Computed values

1. zincblende cadmium telluride, (001)-plane biaxial strain: +2.4%: Stillinger-Weber (force field) volume 35.3 Å³/atom; vs expt.: unstrained CdTe (F-43m): volume 34.01 Å³/atom (diffraction)
2. AlB2-type VB2 in P6/mmm, at 10 GPa: DFT-PBEsol Θ$_D$ (elastic) 1207 K; vs expt.: VB2 (P6/mmm) at ambient pressure: Debye temperature 850 K (calorimetric, low-temperature specific heat)